At the PET-OMAD-S (machine-learned potential) level, Cs₂TiCl₃Br₃ (R3m) shows a cell volume per atom of 31.5 Å³ per atom. According to DFT (PBEsol), ZrHf₃Si₈ (C222) has a N(E) within ~0.4 eV of E_F of 0.316 states/eV per atom. According to DFT-LDA, CdZnS₂ (P3m1) (P3m1 ordering, 38% unlike pairs) has an enthalpy of formation of -0.73 eV per atom. At the DFT (PBEsol) level, A-type Lu₂O₃ (under biaxial strain of +1.5% in the (0001) plane, other dimensions fixed) (remark: without LO-TO splitting) shows a highest optical phonon frequency at Γ of 505 1/cm. As measured, unstrained Lu2O3 (Ia-3) has a highest zone-centre phonon of 612 cm⁻¹ (Raman). At the WC level, CoGe₂ (P3̄m1) shows a computed E_gap of 0.00 eV. When CoGe2 (phase not stated) is measured, the band gap is 0 eV (metallic, no gap). At the DFT (PBEsol) level, GeTiCSn (P3m1) (constrained to the GeSiCSn lattice) shows a Fermi velocity averaged over the Fermi surface of 1.940 10⁵ m/s. According to PET-OMat-S+D3(BJ) (machine-learned potential), InTe (P6̄m2) has a cell volume per atom of 35.2 Å³ per atom. Measurements on InTe (Fm-3m) find a volume of 29.22 Å³/atom (diffraction). According to DFT (PBE), HfTiNi₂Si₄ (Pm) (+2% [100] uniaxial strain, lateral dimensions fixed) has an avg. NN distance r_NN of 2.446 Å, a shortest Hf–X distance (X in the first shell) of 2.699 Å and a longest Hf–X distance (X = first-shell neighbor) of 3.139 Å. According to DFT-LDA, a two-dimensional (2D) nanosheet of ZrTiSe₄ (biaxially strained in plane by +1.6%) has a lowest zone-center optical phonon frequency (negative if imaginary) of 39.63 1/cm. At the SevenNet-0 (machine-learned potential) level, TiWC₂ (P4/mmm) shows an enthalpy of formation of -0.55 eV per atom. At the HSE06@PBE level, Sn₂BiTaO₆ (Fm3̄m) shows a computed E_g^dir of 1.754 eV. At the PW91 level, Pt₃Cu (Pmmm) shows a cell volume per atom of 14.8 Å³ per atom.